SrVO2H (P4/mmm): theory against experiment

### Lattice constant a
| source | value | notes |
|---|---|---|
| lab | 3.929 Å | - |
| lab | 3.933 Å | powder |
| HSE | 3.935 Å | calculated |
| r²SCAN | 3.946 Å | calculated |

### Lattice constant c
| source | value | notes |
|---|---|---|
| lab | 3.667 Å | powder |
| lab | 3.657 Å | - |
| r²SCAN | 3.651 Å | calculated |
| HSE | 3.666 Å | calculated |

### Néel temperature
| source | value | notes |
|---|---|---|
| lab | 378 K | - |
| r²SCAN | 428 K | calculated |
| r²SCAN fit to orders, Monte Carlo | 427 K | calculated |
| r²SCAN linear response, Monte Carlo | 463 K | calculated |